DFT results

Task: estimate the DFT-PBE result for BaCaFe2O6 (P4/mmm, tetragonal).
Answer: V/N 11.7 A^3/atom

Task: estimate the PET-OMat-S (machine-learned potential) result for Ta2MoCo9 (R-3m, rhombohedral) ([0001] axis strained uniaxially by +0.8%).
Answer: V/N 11.9 A^3/atom

Q: What does DFT-PBE give for cubic KNbO3?
A: The V/N is 13.1 A^3/atom.
In experiments on KNbO3 (P4mm), the volume is 12.98 Å³/atom (diffraction).

Q: What does PET-MAD-S 1.6 (machine-learned potential) give for HgGaAlO4 (R3m, rhombohedral)?
A: The V/N is 11.4 A^3/atom.